Computed values

Crystal; Symmetry; Case; measured; Theory; Remark; Result
Mn4FeRu3Ni4Al4; P-43m; on the lattice of Mn4FeRu3Ni4Ga4; -; PBEsol; -; "D(E) averaged from about 0.4 eV below to about 0.4 eV above EF 0.712 states/eV per atom; spin polarization ratio near the Fermi energy 53.97 %; maximum atom-resolved spin moment 2.972 μB"
TiIrGe; Pnma; -; -; TM; -; D(E) averaged from about 0.4 eV below to about 0.4 eV above EF 0.665 states/eV per atom
In3N2Sb; P31m; +2% uniaxial strain along [0001], other dimensions held; -; r²SCAN; -; "D(E) averaged from about 0.4 eV below to about 0.4 eV above EF 0.208 states/eV per atom; E_strain 3.956 meV/atom; tension-positive uniaxial stress 3.023 GPa"
NpH3; P-3m1; +3.6% biaxial strain in the (0001) plane; -; r²SCAN; -; "D(E) averaged from about 0.4 eV below to about 0.4 eV above EF 0.545 states/eV per atom; E_strain 17.13 meV/atom; average of the two in-plane principal stresses (tension taken as positive) 6.588 GPa"
Fe13Ge3; Pm-3m; -; -; HSE06; -; "D(E) averaged from about 0.4 eV below to about 0.4 eV above EF 0.329 states/eV per atom; spin polarization ratio near the Fermi energy -29.15 %; maximum atom-resolved spin moment 3.103 μB"
UCo2Ge2; P4/mmm; -; -; r²SCAN; doubtful; "D(E) averaged from about 0.4 eV below to about 0.4 eV above EF 0.669 states/eV per atom; spin polarization ratio near the Fermi energy 23.54 %; maximum atom-resolved spin moment 2.344 μB"
TiMo15; Pm-3m; -; -; MS-PBEl; doubtful; D(E) averaged from about 0.4 eV below to about 0.4 eV above EF 0.511 states/eV per atom
Pd7AgCuSn3; Imm2; on the lattice of Ni7AgCuSn3; -; PBEsol; -; D(E) averaged from about 0.4 eV below to about 0.4 eV above EF 0.324 states/eV per atom
Au2Al3Zn; Pn-3m; -; -; WC; doubtful; D(E) averaged from about 0.4 eV below to about 0.4 eV above EF 0.353 states/eV per atom
L10 MnNi; -; -; -; AM05; -; "D(E) averaged from about 0.4 eV below to about 0.4 eV above EF 1.011 states/eV per atom; maximum atom-resolved spin moment 2.981 μB"
W6AgSe8; R-3; on the lattice of Cr6AgSe8; -; HSE06; -; D(E) averaged from about 0.4 eV below to about 0.4 eV above EF 0.401 states/eV per atom
Mn5Ge3; I4/mcm; -; Mn5Ge3 (hexagonal D8_8 Mn5Si3-type, P63/mcm): ordered moment = 2.6 μB (for Mn, magnetometry); r²SCAN; -; "D(E) averaged from about 0.4 eV below to about 0.4 eV above EF 0.586 states/eV per atom; spin polarization ratio near the Fermi energy -30.47 %; maximum atom-resolved spin moment 3.329 μB"